{"formula": "BaScO₂I", "sg": "Cmcm, No. 63", "case": "(100)-oriented surface, 6.0 Å film", "xc": "revPBE", "ionization potential (IP) [eV]": 5.59}
{"formula": "BiSb₃Te₆", "sg": "Cm, No. 8", "case": "freestanding sheet, 1 layer", "xc": "hybrid DFT (HSE06)", "ionization potential (IP) [eV]": 5.26}
{"formula": "beta-PbO", "sg": "Pbcm", "case": "sheet, 2 layers", "xc": "r2SCAN+rVV10", "ionization potential (IP) [eV]": 5.02}
{"formula": "GeSiN₂O", "sg": "P2₁, No. 4", "case": "(001)-oriented surface, 9.6 Å film", "xc": "r2SCAN+D3(BJ)-ATM", "ionization potential (IP) [eV]": 6.68}
{"formula": "In₃Al₂PAs₄", "sg": "Cm, No. 8", "case": "(010)-oriented surface, 6.3 Å film", "xc": "HSE03", "ionization potential (IP) [eV]": 5.50}
{"formula": "MgO", "case": "(110)-oriented surface, 7.5 Å film", "observed": "MgO (Fm-3m): ionisation energy = 6.7 eV (MIES)", "xc": "PBE+D3(BJ)", "ionization potential (IP) [eV]": 4.63}
{"formula": "CdZnTe₂", "sg": "P3m1, No. 156", "case": "(11-20)-oriented surface, 4.5 Å film", "xc": "PBE+D3", "ionization potential (IP) [eV]": 5.55}
{"formula": "B4 MgSe", "case": "(11-20)-oriented surface, 6.3 Å film", "xc": "DFT (r2SCAN)", "ionization potential (IP) [eV]": 6.30}
{"formula": "CuPt-type InAlP₂", "case": "(11-20)-oriented surface, 10.1 Å film", "xc": "DFT-PBEsol", "ionization potential (IP) [eV]": 5.47}
{"formula": "SnSSe", "sg": "C2/m, No. 12", "case": "freestanding sheet, 2 layers", "xc": "HSE06@PBE", "ionization potential (IP) [eV]": 6.55}
{"formula": "ZnI₂", "case": "freestanding sheet", "xc": "DFT (LDA)", "ionization potential (IP) [eV]": 6.05}
{"formula": "Al₃PAsSb", "sg": "P3m1, No. 156", "case": "(11-20)-oriented surface, 8.2 Å film", "xc": "rSCAN", "ionization potential (IP) [eV]": 5.43}
{"formula": "rock-salt LiI", "case": "(110)-oriented surface, 4.3 Å film", "observed": "LiI (Fm-3m): ionisation energy = 7.3 eV (photoemission threshold)", "xc": "DFT (r2SCAN)", "ionization potential (IP) [eV]": 6.36}
{"formula": "chalcopyrite CuAlSe₂", "case": "(110)-oriented surface, 4.0 Å film", "xc": "DFT-PBE", "ionization potential (IP) [eV]": 5.83}
{"formula": "gray tin (Sn)", "case": "(001)-oriented surface, 10.0 Å film, hydrogen-capped", "xc": "DFT-PBE", "ionization potential (IP) [eV]": 4.84}
{"formula": "rutile MgF₂", "sg": "P4₂/mnm, No. 136", "case": "(100)-oriented surface, 9.4 Å film", "xc": "HSE06@PBE", "ionization potential (IP) [eV]": 11.35}
{"formula": "ferroelectric orthorhombic ZrO₂", "case": "(100)-oriented surface, 7.9 Å film", "xc": "DFT-PBE", "ionization potential (IP) [eV]": 7.37}
{"formula": "ZnTe", "case": "(110)-oriented surface, 10.9 Å film", "observed": "ionisation energy = 5.76 eV ((110) face)", "xc": "PBE+D3(BJ)", "ionization potential (IP) [eV]": 5.21}
{"formula": "SiS₂", "sg": "P2₁/c, No. 14", "case": "freestanding sheet, 2 layers", "xc": "r2SCAN+rVV10", "ionization potential (IP) [eV]": 6.79}
{"formula": "wurtzite GaP", "case": "(11-20)-oriented surface, 5.8 Å film", "observed": "GaP (F-43m): ionisation energy = 6.01 eV", "xc": "PBE+D3", "ionization potential (IP) [eV]": 5.67}
{"formula": "InGaNSb", "sg": "P3m1, No. 156", "case": "(11-20)-oriented surface, 7.7 Å film", "xc": "PBE+D3(BJ)", "ionization potential (IP) [eV]": 4.51}
{"formula": "Ga₃As₂Sb", "sg": "Cc, No. 9", "case": "(010)-oriented surface, 7.1 Å film", "xc": "HSE06@PBE", "ionization potential (IP) [eV]": 5.08}
{"formula": "cubic SrF₂", "sg": "Fm-3m, No. 225", "case": "(110)-oriented surface, 8.2 Å film", "observed": "SrF2 (Fm-3m): ionisation energy = 10.96 eV (printed as work function, counted from valence band top)", "xc": "HSE06@PBE", "ionization potential (IP) [eV]": 8.39}
{"formula": "Sr₂FeH₆", "sg": "Fm-3m, No. 225", "case": "(111)-oriented surface, 12.9 Å film", "xc": "TPSS", "remark": "doubtful", "ionization potential (IP) [eV]": 2.37}